Simulation summary

IrTeI (space group P3m1) / HSE06+D3(BJ) (remark: doubtful: it relaxed to a cell whose proportions differ from the given one's by over 8%) / computed bandgap: 0.62 eV
N2S3O2 (space group C2/c), at 2 GPa / LDA / computed bandgap: 1.23 eV
CsLaTe2 (space group R3m) / PBEsol+D3(BJ) / computed bandgap: 1.54 eV
YSc3P4 (space group Pm-3m) / HSE06 / computed bandgap: 0.00 eV
Cs2TaOI4Br (space group I4mm) / HSE06 / computed bandgap: 2.11 eV
cubic perovskite BaSiO3 / GGA-PBEsol / computed bandgap: 1.67 eV
chalcopyrite MgSiP2 (space group I-42d) / WC / computed bandgap: 1.22 eV; vs observed: band gap = 2.34 eV (chalcopyrite, UV-vis-NIR transmittance)
SrPbCl4 (space group R-3m), superlattice with 2/2 periodicity / HSE06 / computed bandgap: 4.99 eV